Task: estimate the CHGNet 0.3.0 (machine-learned potential) result for tetragonal Hf2NbTiO8 (P-42m, #111).
Answer: lowest zone-centre optic mode frequency (negative when imaginary) 70.39 1/cm

Task: estimate the rev-vdW-DF2 result for tetragonal PbSnO3 (P4mm, #99).
Answer: lowest zone-centre optic mode frequency (negative when imaginary) -59.88 1/cm

Task: estimate the SevenNet-0+D3(BJ) (machine-learned potential) result for cubic ordered Sc0.75Al0.25N (P-43m, #215) (+1.5% [110] uniaxial strain).
Answer: lowest zone-centre optic mode frequency (negative when imaginary) 210.1 1/cm

Q: What does GGA-PBE give for tetragonal ordered Zr0.75Ti0.25O2 (I-42m, #121)?
A: The lowest zone-centre optic mode frequency (negative when imaginary) is 95.27 1/cm, the direction-averaged optical dielectric constant is 5.709, the long-wavelength index of refraction (isotropic average) is 2.389 and the double refraction (ne − no) is -0.167.

Task: estimate the PET-MAD-S 1.6 (machine-learned potential) result for cubic Nb6AlAs (Pm-3, #200).
Answer: lowest zone-centre optic mode frequency (negative when imaginary) 106.9 1/cm

Q: What does GGA-PBEsol give for YF3 (P-3m1)?
A: The lowest zone-centre optic mode frequency (negative when imaginary) is 136.1 1/cm and the direction-averaged optical dielectric constant is 2.418.
As measured, YF3 (Pnma) has an electronic permittivity of 2.397 (along b, 295 K, polarized infrared reflectance).

Q: What does GGA-PBEsol give for tetragonal NaMgAs (P4/nmm, #129) (external pressure of 1 GPa)?
A: The lowest zone-centre optic mode frequency (negative when imaginary) is 93.63 1/cm.

Q: What does revPBE give for trigonal BeZnSe2 (P3m1, #156) (remark: doubtful)?
A: The lowest zone-centre optic mode frequency (negative when imaginary) is 72.25 1/cm.

Q: What does DFT-LDA give for tetragonal ordered HgSe0.5S0.5 (P-4m2, #115) (-3.6% isotropic strain within the (100) plane)?
A: The lowest zone-centre optic mode frequency (negative when imaginary) is 13.78 1/cm.

Q: What does Stillinger-Weber (force field) give for trigonal ordered Hg0.25Zn0.75Se0.5Te0.5 (P3m1, #156)?
A: The lowest zone-centre optic mode frequency (negative when imaginary) is 35.46 1/cm.

Q: What does GGA-PBEsol give for rhombohedral ScBi2FeO6 (R3, #146) (remark: not the ground state)?
A: The lowest zone-centre optic mode frequency (negative when imaginary) is 83.48 1/cm.

Task: estimate the PBE+D3(BJ) result for trigonal ordered In0.25Ga0.75Te0.25Se0.75 (P3m1, #156) (+0.75% isotropic strain within the (0001) plane).
Answer: lowest zone-centre optic mode frequency (negative when imaginary) 18.65 1/cm

Q: What does r2SCAN meta-GGA give for tetragonal NbP (I4_1md, #109) (-0.5% isotropic strain within the (001) plane)?
A: The lowest zone-centre optic mode frequency (negative when imaginary) is 181.3 1/cm.

Q: What does GGA-PBEsol give for cubic Ba2TiSnO6 (Fm-3m, #225) (-2.4% isotropic strain within the (001) plane)?
A: The lowest zone-centre optic mode frequency (negative when imaginary) is 84.51 1/cm, the direction-averaged optical dielectric constant is 5.250, the long-wavelength index of refraction (isotropic average) is 2.291 and the double refraction (ne − no) is -0.006.

Task: estimate the PET-OMat-S (machine-learned potential) result for monoclinic YGa2N3 (P2_1/m, #11).
Answer: lowest zone-centre optic mode frequency (negative when imaginary) -95.44 1/cm

Task: estimate the GGA-PBEsol result for tetragonal ordered Sc0.5Ga0.5N (P-4m2, #115).
Answer: lowest zone-centre optic mode frequency (negative when imaginary) 193.6 1/cm, direction-averaged optical dielectric constant 6.601, long-wavelength index of refraction (isotropic average) 2.569 and double refraction (ne − no) 0.012